DFT results

Calculations on NiFe$_{2}$TiO$_{6}$ (space group R3) with HSE06 (remark: doubtful) yield a calculated band gap of 2.7 eV.
With HSE06, we obtain for CsCdCoH$_{6}$ (space group P312) (12 GPa) a calculated band gap of 3.3 eV.
With r²SCAN+rVV10, we obtain for Mo$_{2}$TiSe$_{3}$Te$_{3}$ (space group Cm) a mean distance from the Mo site to its 6 nearest neighbours of 2.646 Å.
Calculations on Rh (space group R-3m) with LAK yield a calculated band gap of 0.0 eV. As measured, Rh (Fm-3m) has a band gap of 0 eV (a metal, no gap).
With PET-MAD-S 1.6 (machine-learned potential), we obtain for Mo$_{2}$STe$_{3}$ (space group P-3m1) (P3m1 ordered phase, 14% dissimilar pairs) (remark: doubtful: it includes the strain energy of another functional's geometry) an energy relative to the P3m1 order with 22% unlike pairs of -1.259 meV/atom.
Calculations on C$_{16}$H$_{11}$N$_{3}$ (space group P-1) (3 GPa) with HSE06+D3 yield a longest distance from H to its first shell of neighbours of 1.083 Å and a change in volume of -14.75 %.
Calculations on Mg2SiO4 (space group C2/m) with PBEsol yield a volume of 9 Å³/atom. Experiment gives Mg2SiO4 (Pnma) a volume of 10.31 Å³/atom (77 K, diffraction).
Calculations on B2 VRu with HSE06 yield a bulk modulus of 288 GPa.
With r²SCAN+D3(BJ), we obtain for LaF$_{2}$I (space group R-3m) ((0001) plane strained biaxially by +3%) a volume of 23 Å³/atom.
Calculations on fluorine (F) (space group I4/mmm) with optB88-vdW yield a volume of 11 Å³/atom.
Calculations on B2 CoGa (space group Pm-3m) (at 10 GPa) with vdW-DF3-opt2 yield a volume of 11 Å³/atom. When CoGa (Pm-3m) at ambient pressure is measured, the volume is 11.98 Å³/atom (diffraction).
With DD-RSH-CAM, we obtain for LiYTi2O6 (space group R3) (on the lattice of LiScTi2O6) a calculated band gap of 6.0 eV.